First-principles data

Formula	Symmetry	System	Theory	Remark	Result	observed
FeSe (ferrous selenide)	Cmme	at 1 GPa	DFT (LDA)	-	mean atomic volume 17.2 Å3/atom	FeSe (P4/nmm) at ambient pressure: volume = 19.65 Å³/atom (293 K, diffraction)
CuLaO3	Pm-3m	starting from the P4/mmm structure	DFT (LDA)	-	D(E) averaged from about 0.2 eV below to about 0.2 eV above EF 0.229 states/eV per atom	-
Sn4AuPd6Ag	P-3m1	at 1.5 GPa	DFT-PBE	-	cell parameter a 4.608 Å; unit cell dimension c 11.49 Å; crystal density 11.14 g/cm3; ⟨dNN⟩ 2.753 Å; shortest Ag nearest-neighbour distance 2.859 Å; longest Ag bond length in the first coordination shell 3.138 Å	-
h-BN	P63/mmc	+2% biaxial strain in the (0001) plane, other dimensions held	non-SCC DFTB+LJ (tight binding)	doubtful	hole effective mass (harmonic mean over directions) 1.032 m_0	-
MgZn2SeTe2	P3m1	-	DFT-PBE	-	effective mass of electrons 0.10 m_0	-
Ni2SrBa2O6	I4/mmm	-	DFT (r2SCAN)	-	total magnetic moment per atom 0.18 μB/atom	-
VHfO4	P21/c	-	DFT-PBEsol	-	mean atomic volume 11.1 Å3/atom	-
CdNi4Ce	F-43m	-0.75% strain applied along the [001] axis	DFT-PBE	-	computed bandgap energy 0.00 eV	-
ordered Al0.5Ga0.5As	P-4m2	-	DFT-PBEsol	without LO-TO splitting	highest-frequency Γ mode without LO–TO splitting 385 cm⁻¹	-
PtNiO4	-	isolated sheet, in-plane εxx = εyy = +2%	DFT (r2SCAN)	-	computed bandgap energy 0.70 eV	-
CuCdO2	P4mm	using the CdSnO2 cell parameters	vdW-DF-C09	-	computed bandgap energy 0.00 eV	-
Al2LuScO6	P21/c	-	AM05	-	computed direct band gap 2.993 eV	-
GeSiN2O	Cc	Cc order with 43% unlike pairs	DFT-PBEsol	-	energy relative to the ordered P21 structure 6.909 meV/atom	-
3R-tungsten(IV) selenide	-	-	PBE+D3(BJ)	-	mean atomic volume 19.8 Å3/atom	WSe2 (P63/mmc): volume = 20.15 Å³/atom (diffraction)
TiMoCo6	P-6m2	+2.4% biaxial strain in the (0001) plane	DFT (r2SCAN)	-	cell parameter a 5.156 Å; unit cell dimension c 4.001 Å; crystal density 8.967 g/cm3; ⟨dNN⟩ 2.469 Å; shortest Mo nearest-neighbour distance 2.525 Å; longest Mo bond length in the first coordination shell 2.579 Å	-
ordered Hf0.25Ti0.75Si	Pm	-	DFT (LDA)	-	formation energy from the elements -0.86 eV per atom	-